HfScZnAl3 (R3m) / MS0 / density of states within about 0.4 eV of the Fermi energy 0.586 states/eV per atom
Sc10Ge4N3 (I4/mmm), neutral N vacancy (site 1 of 2), 34-atom cell / r2SCAN+D3(BJ) / density of states within about 0.4 eV of the Fermi energy 0.674 states/eV per atom
Mn4Ir7Ge6 (Im-3m) / DFT (PBEsol) (remark: not the ground state) / density of states within about 0.4 eV of the Fermi energy 0.607 states/eV per atom / spin polarization near EF 16.62 % / largest atomic spin magnetic moment 3.829 μB [experiment: ordered moment 4.11 μB (for Mn, 10 K, neutron powder diffraction)]
NiPo (P63/mmc), neutral Po interstitial, 32-atom cell / DFT-LDA / density of states within about 0.4 eV of the Fermi energy 0.724 states/eV per atom
TiMoCu (P4/nmm, No. 129), Zr dopant on a Ti site (Zr_Ti), 1 in every 8 substituted / HSE12 / density of states within about 0.4 eV of the Fermi energy 0.360 states/eV per atom
SnCo3Ge2 (P6/mmm, No. 191) / HSE06 hybrid DFT / density of states within about 0.4 eV of the Fermi energy 0.200 states/eV per atom
ScRuNiSi2 (I-4m2), neutral Ru vacancy, 25-atom cell / DFT-LDA / density of states within about 0.4 eV of the Fermi energy 0.499 states/eV per atom
VTa2NbC4 (R-3m, No. 166) / rev-vdW-DF2 / density of states within about 0.4 eV of the Fermi energy 0.397 states/eV per atom
Ti2CrIr (P4/mmm, No. 123) / DFT (PBEsol) / density of states within about 0.4 eV of the Fermi energy 0.824 states/eV per atom
Cr4VTe8 (P-3m1, No. 164), Cd dopant on a Cr site (Cd_Cr) (8-fold site), 1 in every 8 substituted / r2SCAN meta-GGA / density of states within about 0.4 eV of the Fermi energy 0.445 states/eV per atom / spin polarization near EF 54.41 % / total spin magnetic moment of the cell 23.78 μB / largest atomic spin magnetic moment 3.382 μB
Nb3NiS6 (P6_322, No. 182) / DFT (PBEsol) / density of states within about 0.4 eV of the Fermi energy 0.549 states/eV per atom / spin polarization near EF 3.04 % / largest atomic spin magnetic moment 0.596 μB
1T-VS2, F dopant on a S site (F_S), x_F = 12.5% / optPBE-vdW / density of states within about 0.4 eV of the Fermi energy 0.579 states/eV per atom / spin polarization near EF -0.50 % / total spin magnetic moment of the cell 3.262 μB / largest atomic spin magnetic moment 1.057 μB